DFT results

Calculations on Pd7Au3 (C2/m) with DFT (PBEsol) yield a V/N of 15.2 Å^3/atom. Calculations on BaZnO2 (Pna21) with PET-OMAD-S (machine-learned potential) yield a V/N of 16.9 Å^3/atom. Experimentally, BaZnO2 (P3121) has a volume of 17.00 Å³/atom (diffraction).